[r2SCAN] LaPt2GeSb (space group P21/m): elastic shear modulus = 34.6 GPa, elastic modulus = 95.1 GPa, Poisson coefficient = 0.37, crystallographic density Dx = 11.4 g/cm^3, inverse volume compressibility = 126 GPa, universal anisotropic index = 2.0
[r2SCAN] NbCoP (space group Pnma, No. 62): elastic shear modulus = 131 GPa, elastic modulus = 333 GPa, Poisson coefficient = 0.28, crystallographic density Dx = 7.99 g/cm^3, inverse volume compressibility = 247 GPa, universal anisotropic index = 0.13
[r2SCAN] NbW2Mo5 (space group I4/mmm, No. 139): elastic shear modulus = 126 GPa, elastic modulus = 326 GPa, Poisson coefficient = 0.30, crystallographic density Dx = 12.2 g/cm^3, inverse volume compressibility = 272 GPa, universal anisotropic index = 0.21
[r2SCAN+rVV10] HgAsP (space group Cm): elastic shear modulus = 20.9 GPa, elastic modulus = 53.5 GPa, Poisson coefficient = 0.28, crystallographic density Dx = 7.45 g/cm^3, inverse volume compressibility = 30.4 GPa, universal anisotropic index = 3.3
[r2SCAN] LaIrGa2Al4 (space group P4/mmm): elastic shear modulus = 63.6 GPa, elastic modulus = 158 GPa, Poisson coefficient = 0.24, crystallographic density Dx = 6.40 g/cm^3, inverse volume compressibility = 102 GPa, universal anisotropic index = 0.04
[r2SCAN] La2PdAg (space group P21/m, No. 11): elastic shear modulus = 11.0 GPa, elastic modulus = 31.1 GPa, Poisson coefficient = 0.41, crystallographic density Dx = 7.48 g/cm^3, inverse volume compressibility = 57.5 GPa, universal anisotropic index = 1.3
[r2SCAN] Au14ZnSn (space group P4/mmm): elastic shear modulus = 12.5 GPa, elastic modulus = 36.5 GPa, Poisson coefficient = 0.46, crystallographic density Dx = 17.3 g/cm^3, inverse volume compressibility = 143 GPa, universal anisotropic index = 0.96
[r2SCAN] stannite copper zinc silicon sulfide (space group I-42m, No. 121): elastic shear modulus = 38.5 GPa, elastic modulus = 101 GPa, Poisson coefficient = 0.31, crystallographic density Dx = 4.05 g/cm^3, inverse volume compressibility = 88.3 GPa, universal anisotropic index = 0.73 [experiment: Cu2ZnSiS4 (α, orthorhombic): density 3.964 g/cm³ (X-ray density)]
[r2SCAN] Y5Zr (space group Cm, No. 8): elastic shear modulus = 29.6 GPa, elastic modulus = 73.2 GPa, Poisson coefficient = 0.24, crystallographic density Dx = 4.71 g/cm^3, inverse volume compressibility = 46.0 GPa, universal anisotropic index = 0.06
[r2SCAN] Mn3FeN4 (space group I-42m, No. 121): elastic shear modulus = 52.0 GPa, elastic modulus = 140 GPa, Poisson coefficient = 0.35, crystallographic density Dx = 5.21 g/cm^3, inverse volume compressibility = 154 GPa, universal anisotropic index = 0.70
[r2SCAN] Ag2IrO4 (space group C2/m, No. 12): elastic shear modulus = 38.9 GPa, elastic modulus = 105 GPa, Poisson coefficient = 0.35, crystallographic density Dx = 8.80 g/cm^3, inverse volume compressibility = 105 GPa, universal anisotropic index = 1.8
[r2SCAN+rVV10] ZnC4N2H4I2 (space group P21/m, No. 11): elastic shear modulus = 5.3 GPa, elastic modulus = 13.7 GPa, Poisson coefficient = 0.31, crystallographic density Dx = 3.11 g/cm^3, inverse volume compressibility = 11.6 GPa, universal anisotropic index = 4.8
[r2SCAN+U] Bi2FeSbO8 (space group Cmmm, No. 65): elastic shear modulus = 70.0 GPa, elastic modulus = 184 GPa, Poisson coefficient = 0.31, crystallographic density Dx = 7.60 g/cm^3, inverse volume compressibility = 162 GPa, universal anisotropic index = 2.2
[r2SCAN] V2CAs MAX phase: elastic shear modulus = 130 GPa, elastic modulus = 324 GPa, Poisson coefficient = 0.25, crystallographic density Dx = 6.66 g/cm^3, inverse volume compressibility = 215 GPa, universal anisotropic index = 0.32 [experiment: density 6.63 g/cm³ (theoretical density from lattice parameters)]
[r2SCAN+rVV10] TaW2Se4S2 (space group R3m, No. 160): elastic shear modulus = 36.1 GPa, elastic modulus = 88.6 GPa, Poisson coefficient = 0.23, crystallographic density Dx = 8.47 g/cm^3, inverse volume compressibility = 41.1 GPa, universal anisotropic index = 5.0
[r2SCAN] CrB-type tantalum monoboride: elastic shear modulus = 228 GPa, elastic modulus = 547 GPa, Poisson coefficient = 0.20, crystallographic density Dx = 14.2 g/cm^3, inverse volume compressibility = 301 GPa, universal anisotropic index = 0.10 [experiment: density 14.29 g/cm³ (orthorhombic, theoretical density), bulk modulus 302 GPa (compression measurement)]